DFT results

Compound & Symmetry & Method & Remark & Result & experiment \\
\hline
NpTe & Pm-3m & r2SCAN+rVV10 & - & largest atomic magnetic moment 4.26 μB; magnetization 1.03 T; Fermi-level spin polarization magnitude 52 %; energy advantage of parallel spin alignment over the best alternative arrangement 123 meV per magnetic atom & - \\
hexagonal UIrGa & P$\bar{6}$2m & r2SCAN meta-GGA & - & largest atomic magnetic moment 1.91 μB; magnetization 0.00 T; Fermi-level spin polarization magnitude 0.0 %; energy advantage of parallel spin alignment over the best alternative arrangement -15 meV per magnetic atom & saturation moment per atom 0.333 μB (Fe2P type, polycrystal, 4.2 K, spontaneous moment) \\
tetragonal YZrV$_2$Si$_2$ & P4mm & r2SCAN meta-GGA & the magnetic order is undecided & largest atomic magnetic moment 0.12 μB; magnetization 0.06 T; Fermi-level spin polarization magnitude 42 %; energy advantage of parallel spin alignment over the best alternative arrangement 0.6 meV per magnetic atom & - \\
Mn4Ni5Sb4 & R3m & r2SCAN meta-GGA & - & largest atomic magnetic moment 3.94 μB; magnetization 0.93 T; Fermi-level spin polarization magnitude 32 %; energy advantage of parallel spin alignment over the best alternative arrangement 16 meV per magnetic atom & - \\
tetragonal LaMgSb$_2$ & P4/nmm & r2SCAN+rVV10 & - & largest atomic magnetic moment 0.11 μB; magnetization 0.04 T; Fermi-level spin polarization magnitude 40 %; energy advantage of parallel spin alignment over the best alternative arrangement 15 meV per magnetic atom & - \\
orthorhombic SrLaGa & Cmcm & r2SCAN+rVV10 & - & largest atomic magnetic moment 0.17 μB; magnetization 0.09 T; Fermi-level spin polarization magnitude 43 % & - \\
rhombohedral RaEuO$_2$ & R$\bar{3}$m & r2SCAN meta-GGA & the magnetic order is undecided & largest atomic magnetic moment 6.58 μB; magnetization 1.04 T; Fermi-level spin polarization magnitude 84 %; energy advantage of parallel spin alignment over the best alternative arrangement 0.0 meV per magnetic atom & - \\
cubic MgVIr$_2$ & Fm$\bar{3}$m & DFT (PBEsol) & the magnetic order is undecided & largest atomic magnetic moment 0.68 μB; magnetization 0.18 T; Fermi-level spin polarization magnitude 77 %; energy advantage of parallel spin alignment over the best alternative arrangement 1 meV per magnetic atom & - \\
B2 HfCo & Pm-3m & r2SCAN meta-GGA & - & largest atomic magnetic moment 1.44 μB; magnetization 0.35 T; Fermi-level spin polarization magnitude 63 % & - \\
monoclinic Mo$_2$S$_3$ & P2$_1$/m & r2SCAN meta-GGA & - & largest atomic magnetic moment 0.10 μB; magnetization 0.02 T; Fermi-level spin polarization magnitude 33 %; energy advantage of parallel spin alignment over the best alternative arrangement 4 meV per magnetic atom & - \\
hexagonal GdScPd & P$\bar{6}$2m & DFT (PBE) & - & largest atomic magnetic moment 7.05 μB; magnetization 1.26 T; Fermi-level spin polarization magnitude 17 %; energy advantage of parallel spin alignment over the best alternative arrangement 4 meV per magnetic atom & - \\
trigonal EuAlGeH & P3m1 & r2SCAN meta-GGA & the magnetic order is undecided & largest atomic magnetic moment 6.66 μB; magnetization 1.13 T; Fermi-level spin polarization magnitude 11 %; energy advantage of parallel spin alignment over the best alternative arrangement 4 meV per magnetic atom & - \\
orthorhombic La$_2$NiSb & Pnma & r2SCAN+rVV10 & - & largest atomic magnetic moment 0.06 μB; magnetization 0.00 T; Fermi-level spin polarization magnitude 0.0 %; energy advantage of parallel spin alignment over the best alternative arrangement -22 meV per magnetic atom & - \\
tetragonal LuAcSi & I4/mmm & r2SCAN+rVV10 & - & largest atomic magnetic moment 0.18 μB; magnetization 0.00 T; Fermi-level spin polarization magnitude 0.0 %; energy advantage of parallel spin alignment over the best alternative arrangement -5 meV per magnetic atom & - \\
monoclinic V$_4$RuRh$_2$Pt & Pm & r2SCAN meta-GGA & - & largest atomic magnetic moment 0.67 μB; magnetization 0.01 T; Fermi-level spin polarization magnitude 10 % & - \\
orthorhombic NdMgSn & Pnma & r2SCAN meta-GGA & 4f moments left out & largest atomic magnetic moment 0.26 μB; magnetization 0.10 T; Fermi-level spin polarization magnitude 26 %; energy advantage of parallel spin alignment over the best alternative arrangement 21 meV per magnetic atom & NdMgSn (I4/mmm): ordered moment 3.4 μB (for Nd, 2 K, neutron powder diffraction) \\